At the DFT (PBE) level, trigonal BaSi2 (space group P-3m1) (remark: without LO-TO splitting) shows a highest optical phonon frequency at Γ of 390 cm⁻¹. As measured, BaSi2 (orthorhombic, Pnma) has a highest zone-centre phonon of 486 cm⁻¹ (film, Raman microscopy).
At the PET-MAD-S 1.6 (machine-learned potential) level, W$_2$MoO$_9$ (space group Cmmm) shows an atomic volume of 15 A^3/atom.
At the PBEsol+D3 level, ordered AlSe$_{0.625}$S$_{0.375}$ (space group P3m1) (lattice parameters set to Ga$_8$Se$_5$S$_3$ values) shows a calculated direct gap E$_g$,dir of 1.942 eV.
According to DFT (PBEsol), ordered PbS$_{0.2}$Te$_{0.8}$ (space group I4/mmm) ((001) plane strained biaxially by +2%, remaining dimensions unchanged) (remark: doubtful) has a direction-averaged hole mass m$_h$ (harmonic mean) of 0.125 m₀.
According to PBE0@PBE, Ga4SeS3 (space group P3m1) has a calculated direct gap E$_g$,dir of 2.944 eV.
At the DFT (r2SCAN) level, a sheet of TiTe2 shows a WF of 4.9 eV.
According to DFT (LDA), InGa2As2Sb (space group Imm2) has a calculated bandgap energy of 0.0 eV.
According to DFT (PBEsol), Zn8S2Se3Te3 (space group Pm) (-1.5% biaxial strain in the (001) plane) (remark: doubtful: the gap is so narrow that the bands may be inverted) has a direction-averaged hole mass m$_h$ (harmonic mean) of 0.189 m₀.
At the SevenNet-l3i5 (machine-learned potential) level, SnCSiO$_6$ (space group P2) shows a lowest zone-center optical phonon frequency (negative if imaginary) of -156.4 cm⁻¹.
At the DFT (PBEsol) level, MgAg$_2$In (space group Fm-3m) (-4.5% axial strain in the [111] direction) shows a tension-positive uniaxial stress of -8.201 GPa.
According to SevenNet-l3i5 (machine-learned potential), LiLaSn$_2$O$_6$ (space group I-42m) (remark: without LO-TO splitting) has a highest optical phonon frequency at Γ of 734 cm⁻¹.
According to MACE-MPA-0 (machine-learned potential), WCr$_3$O$_8$ (space group Cmmm) (-0.8% (001) biaxial strain) has an atomic volume of 11 A^3/atom.